## GeSi3 (I-42d), +1.5% uniaxial strain along [100]
MACE-MPA-0 (machine-learned potential) results
volume: 21 Å³ per atom

## tetragonal MoAu<sub>2</sub>Cu (P4/mmm, No. 123)
r2SCAN results
volume: 15 Å³ per atom

## cubic Cu<sub>2</sub>O (copper(I) oxide) (Fm-3m, No. 225)
PBEsol results
volume: 11 Å³ per atom
experiment: Cu2O (Pn-3m): volume = 12.97 Å³/atom (diffraction)

## LaMo2Si2C (P4/mmm), +2.4% uniaxial strain along [110]
LDA results
volume: 16 Å³ per atom

## monoclinic HfZrSn<sub>2</sub>S<sub>8</sub> (C2/m, No. 12)
r2SCAN+D3(BJ) results
volume: 23 Å³ per atom

## NaSrScF6 (P312)
PBEsol results
volume: 15 Å³ per atom

## PtAg3 (Pm-3m), at 4 GPa
SevenNet-l3i5 (machine-learned potential) results
volume: 17 Å³ per atom

## Sc4Bi2AsTe (Cmmm)
HSE06 results
volume: 25 Å³ per atom

## Cr2AlGaS6 (Cm)
LDA results
volume: 18 Å³ per atom

## orthorhombic InGa<sub>2</sub>AlSb<sub>4</sub> (Amm2, No. 38), (100)-plane biaxial strain: -3%
MACE-MPA-0 (machine-learned potential) results
volume: 30 Å³ per atom

## CaB2Se4 (Cccm)
r2SCAN+rVV10 results
volume: 21 Å³ per atom

## Hf2ZrZn3Al6 (C2/m)
r2SCAN results
volume: 16 Å³ per atom